## 2H-silver aluminium oxide, uniaxial strain ∥ [0001]: +3%, transverse dimensions constant
HSE results
calculated E_gap: 2.55 eV
experiment: unstrained AgAlO2 (Pna21): band gap 2.83 eV